Simulation summary

spinel-type K2Zn(CN)4 by r2SCANh -> calculated least direct gap 7.59 eV
Pb2O3 (space group P21/c, #14), using the r²SCAN-relaxed structure by mTASK -> calculated least direct gap 1.98 eV
BaLa2In2S7 (space group Pbam, #55), using the r²SCAN-relaxed structure by G₀W₀@r2SCAN -> calculated least direct gap 2.64 eV
Ba4Ga4SnSe12 (space group P-421c, #114) by HSEsol -> calculated least direct gap 2.41 eV; vs experiment: band gap 2.16 eV (tetragonal)
bytízite (Cu3SbSe3), using the r²SCAN-relaxed structure by an optimally tuned hybrid with spin-orbit coupling -> calculated least direct gap 1.52 eV
zinc-blende GaN by vdW-DF-cx -> calculated least direct gap 1.67 eV; vs experiment: band gap 3.3 eV (zincblende, 0 K, direct)
Cs3Nb2AsSe11 (space group Cc, #9) by optB86b-vdW -> calculated least direct gap 1.19 eV
Na3WO4Cl (space group P4/nmm, #129), using the r²SCAN-relaxed structure by DD-r2SCANH with spin-orbit coupling -> calculated least direct gap 8.60 eV
monoclinic GeP, lattice parameters and atomic positions from r2SCAN+rVV10 by QSGW -> calculated least direct gap 1.55 eV; vs experiment: band gap 0.9 eV
zinc-blende MgS, using the r²SCAN-relaxed structure by PBE0 -> calculated least direct gap 5.21 eV
β-UO3 by optB88-vdW -> calculated least direct gap 1.41 eV; vs experiment: band gap 2.17 eV (experimental value quoted from Idriss)
KOH (space group P21/c, #14) by PBE+D3 -> calculated least direct gap 3.95 eV